an estimate of Ce³⁺'s light (r2SCAN+U ΔSCF and a learned potential's force constants) gives NaCaAlPO5HF2 [P21/m, No. 11] a Ce(III) luminescence Stokes shift (est.) of 0.19 eV and a predicted full width at half maximum of each of the two Ce³⁺ emission sub-bands at 300 K of 176 meV.

an estimate of Ce³⁺'s light (PBEsol ΔSCF and a learned potential's force constants) predicts that Cs3LaI6 [P42/m] has a Ce(III) luminescence Stokes shift (est.) of 0.14 eV and a predicted full width at half maximum of each of the two Ce³⁺ emission sub-bands at 300 K of 141 meV.

an estimate of Ce³⁺'s light (PBEsol ΔSCF and a learned potential's force constants) predicts that MgGdCsS3 [Cmcm, No. 63] has a Ce(III) luminescence Stokes shift (est.) of 0.16 eV and a predicted full width at half maximum of each of the two Ce³⁺ emission sub-bands at 300 K of 158 meV.

an estimate of Ce³⁺'s light (r2SCAN+U ΔSCF and a learned potential's force constants) predicts that Sc2BaO4 [C2/c, No. 15] has a Ce(III) luminescence Stokes shift (est.) of 0.81 eV and a predicted full width at half maximum of each of the two Ce³⁺ emission sub-bands at 300 K of 358 meV.